Q: What does PBE+D3(BJ) give for monoclinic W2Mo2Se3Te5 (Pm, No. 6)?
A: The D(E) averaged from about 0.4 eV below to about 0.4 eV above E_F is 0.305 states/eV per atom.

Q: What does PBE give for ScGaN2 (P3m1) (+2% biaxial strain in the (11-20) plane, other dimensions held) (remark: without LO-TO splitting)?
A: The top zone-centre optical mode is 576 cm-1.

Q: What does PET-MAD-S 1.6 (machine-learned potential) give for trigonal CTa2 (P-3m1, No. 164) (in the unit cell of CV2)?
A: The G_VRH is 255.5 GPa, the Hill Young's modulus E_H is 679.3 GPa, the stiffness matrix element C11 is 1033 GPa, the stiffness matrix element C12 is 443.5 GPa, the stiffness matrix element C13 is 490.6 GPa and the stiffness matrix element C33 is 1051 GPa.

Q: What does PBE give for anatase HfO2?
A: The lowest Γ-point phonon frequency excluding acoustic modes (imaginary reported as negative) is 114.5 cm-1 and the direction-averaged optical dielectric constant is 4.080.
As measured, HfO2 (phase not stated) has an electronic permittivity of 4 (from refractive index squared).

Q: What does r2SCAN give for tetragonal NbRh (P4/mmm, No. 123)?
A: The bulk elastic modulus is 239 GPa.

Q: What does PBE give for RuFeAl2 (P4/mmm) (at 2 GPa) (remark: doubtful)?
A: The maximum spin magnetic moment on a single atom is 0.841 μB.

Q: What does PBE give for tetragonal Zr3TiN4 (P4/mmm, No. 123)?
A: The unit-cell edge length a is 3.204 Å, the unit-cell parameter c is 9.033 Å, the crystal density is 6.761 g cm⁻³, the average nearest-neighbor distance is 2.207 Å, the shortest N–neighbor distance in the first coordination shell is 2.183 Å and the maximum first-shell bond length around nitrogen is 2.334 Å.

Q: What does PET-OMAD-S (machine-learned potential) give for tetragonal YCu4Al8 (I4/mmm, No. 139)?
A: The V/N is 14.9 Å³ per atom.

Task: estimate the PET-MAD-S 1.6 (machine-learned potential) result for monoclinic In4GaAlN6 (Cm, No. 8) (remark: without LO-TO splitting).
Answer: top zone-centre optical mode 669 cm-1

Q: What does PBE+D3(BJ) give for trigonal GeSSe (P3m1, No. 156)?
A: The bulk elastic modulus is 39 GPa.

Task: estimate the PBEsol result for CsCl-type MgAu.
Answer: bulk elastic modulus 94 GPa

Task: estimate the PET-MAD-S 1.6 (machine-learned potential) result for tetragonal InSb (P4/mmm, No. 123) (remark: without LO-TO splitting).
Answer: top zone-centre optical mode 123 cm-1
Experimentally, InSb (zinc blende, F-43m) has a highest zone-centre phonon of 180 cm⁻¹ (Raman spectroscopy).